DFT results

Calculations on tungsten trioxide [C2/m, no. 12] with r²SCAN+U yield a magnetic moment of 0.00 Bohr magnetons per atom.
Calculations on Ba2TiO4 [I4/mmm] with r²SCAN yield an electron band mass of 0.73 m0.
With r²SCAN, we obtain for BaAlSi3 [I4mm, no. 107] a magnetic moment of 0.00 Bohr magnetons per atom.
Calculations on K2Th2P3F [R-3m, no. 166] with r²SCAN yield a D_calc of 5.11 g/cm^3, a decomposition energy (negative if stable) of 11 meV atom⁻¹ and a crystal binding energy relative to isolated atoms of 4.81 eV/atom.
Calculations on Cu2Si3P5 [C2, no. 5] with PBEsol, quasi-harmonic to first order yield an αL (directional mean, 300 K, PBEsol) of 4.7 ppm/°C, a DFT-PBEsol average linear TEC in the range 300–1000 K of 6.0 ppm/°C, a Grüneisen γ (PBEsol, 300 K) of 0.71 and a (∂P/∂T)_V at 300 K from PBEsol of 1.41 MPa/K.
Calculations on CsHg2 [Imma, no. 74] with r²SCAN, from the optical spectrum yield an intraband plasma energy ħω_p of 2.76 eV.
In the lab, Ba2ScSbO6 (Fm-3m) shows a band gap of 4.2 eV (powder, diffuse reflectance). With GW (G₀W₀@r²SCAN), we obtain for double perovskite Ba2ScSbO6 (start: r²SCAN) a calculated VBM–CBM gap of 6.17 eV.
Calculations on CaBr2O4 [C2/m] (gap: HSE06, wavelength: 589, thickness: 500) with r²SCAN yield a calculated Kane energy at the minimum direct band gap of 0.54 eV.
As measured, LiYMo2O8 (P-1) has a volume of 13.00 Å³/atom (diffraction). With r²SCAN+U, we obtain for scheelite-type lithium yttrium molybdate [I-4, no. 82] a mean atomic volume of 12.2 A^3/atom.
With r²SCAN, we obtain for Sr4InGe3 [Imm2, no. 44] a lowest principal resistivity ρ_min at 300 K (phonon scattering only) of 22.65 μΩ·cm, a ratio of the largest to the smallest principal resistivity of 30.44, a ρph(77 K) from Ziman's formula with r2SCAN of 9.58 μΩ·cm, a r2SCAN phonon-limited TCR at 300 K of 0.35 % per K, an electron transport lifetime τtr at 300 K (Drude model, r2SCAN) of 14.5 fs and a plasma energy ħω_p (r2SCAN) of 2.63 eV.
As measured, HgTe (F-43m) has a cohesive energy of 1.6 eV per atom (298 K). As measured, HgTe (zincblende, F-43m) has a density of 8.12 g/cm³ (calculated from unit cell). With r²SCAN+rVV10, we obtain for cinnabar mercury telluride a D_calc of 8.84 g/cm^3, a decomposition energy (negative if stable) of 9 meV atom⁻¹ and a crystal binding energy relative to isolated atoms of 1.78 eV/atom.
With r²SCAN+rVV10, we obtain for AsTeI [Pc] a magnetic moment of 0.00 Bohr magnetons per atom.
With r²SCAN, we obtain for W3NiP2 [P2_1/m, no. 11] a calculated VBM–CBM gap of 0.00 eV.
With HSE06, we obtain for MgAl2As2Se2S2 [P-3m1, no. 164] a calculated minimum direct energy gap of 1.62 eV.
With r²SCAN, we obtain for Nb7B6C3 [Cmmm, no. 65] a magnetic moment of 0.00 Bohr magnetons per atom.
Calculations on NaLi3Zn2Cl8 [P1, no. 1] with r²SCAN+rVV10 yield an E_f of -1.80 eV/atom.
With r²SCAN+rVV10, we obtain for half-Heusler MgPdSb [F-43m, no. 216] a D_calc of 6.80 g/cm^3, a decomposition energy (negative if stable) of -48 meV atom⁻¹, a crystal binding energy relative to isolated atoms of 3.67 eV/atom and an electronic DOS g(EF) of 0.40 per eV per atom.
With r²SCAN, we obtain for NaLi2VO4 [I-42m, no. 121] an E_f of -2.48 eV/atom.
Calculations on Y2Th3MoO12 [P4/nbm, no. 125] with r²SCAN yield a calculated VBM–CBM gap of 2.55 eV.
With r²SCAN+rVV10, we obtain for KAgRe2O8 [I-4, no. 82] a magnetic moment of 0.00 Bohr magnetons per atom.
Calculations on HfZrSe4S2 [Pm, no. 6] with r²SCAN yield an electronic contribution to the dielectric constant of 9.20.
With r²SCAN, we obtain for BaCu2 [Cmcm] a calculated VBM–CBM gap of 0.00 eV.
With perturbation theory for the dielectric response (r²SCAN), we obtain for rhombohedral perovskite cesium germanium bromide a high-frequency dielectric constant ε∞ used in the polaron model of 5.07.
Calculations on Rh2ZnIn [Fm-3m, no. 225] with PBEsol yield a lowest principal resistivity ρ_min at 300 K (phonon scattering only) of 3.58 μΩ·cm, a ratio of the largest to the smallest principal resistivity of 1.00, a ρph(77 K) from Ziman's resistivity formula of 0.61 μΩ·cm, a phonon-limited temperature coefficient of resistivity α (300 K) of 0.355 % per K, a Drude scattering time τ at 300 K of 44.5 fs and a Drude plasma frequency ωp from PBEsol of 5.54 eV.